[PET-OMat-S (machine-learned potential)] CsO3Cl (space group Pnma), +3.6% biaxial strain in the (001) plane: volume = 25.2 A^3/atom [lab value: unstrained CsO3Cl (R3m): volume = 19.67 Å³/atom (298 K, diffraction)]
[rev-vdW-DF2] ScGe2InTe5 (space group P3m1): D_calc = 5.998 g/cm3, average nearest-neighbor distance = 2.914 Å, cell length a = 4.210 Å, cell parameter along the c axis = 17.00 Å, average distance from the In site to its 6 nearest neighbors = 3.041 Å
[DFT (PBEsol)] FeMn2SSe2 (space group P3m1): volume = 15.7 A^3/atom
[DFT (r2SCAN)] Al3B5N8 (space group Cm), +1% uniaxial strain along [100]: maximum distance from B to its first-shell neighbors = 1.736 Å, mean transverse strain ε_trans = -0.196 %